With PBEsol, we obtain for TaRuIrCo [Pmmm] (remark: without LO-TO splitting) a top optical phonon of 213 cm⁻¹.

With r2SCAN, we obtain for Mn$_{6}$N [No. 162] (biaxial ε$_{∥}$ = +0.8%, (0001) plane) a lattice constant a of 4.452 Å, a lattice constant c of 4.035 Å, a density of 8.240 g/cm³, a mean distance to the nearest neighbour of 1.860 Å, a shortest distance from N to its first shell of neighbours of 1.860 Å and a longest distance from N to its first shell of neighbours of 1.860 Å.

Calculations on In2Ga2Al3P7 [R3m] with HSE06 yield a calculated band gap of 1.79 eV.

With PET-OMat-S (machine-learned potential), we obtain for TiGeO4 [I-4m2] (-1% biaxial strain in the (001) plane) a volume of 11.3 Å³ per atom.

With HSE06, we obtain for AlCo$_{2}$Si$_{2}$ [No. 164] (remark: without LO-TO splitting) a top optical phonon of 440 cm⁻¹.

With HSE06, we obtain for CsLuTe$_{2}$ [No. 166] a calculated band gap of 2.01 eV.

With r2SCAN, we obtain for GeIr [No. 62] a density of 14.05 g/cm³, a mean distance to the nearest neighbour of 2.478 Å, a lattice constant a of 5.563 Å, a lattice constant b of 3.587 Å, a lattice constant c of 6.273 Å and a mean distance from Ir to its 6 nearest neighbours of 2.534 Å. Experimentally, it has a = 5.6, b = 3.494, c = 6.287 Å (295 K, powder X-ray diffraction, on the paper's own axes).

With HSE06, we obtain for Cu4SnPbS6 [Cm] a volume of 20.8 Å³ per atom.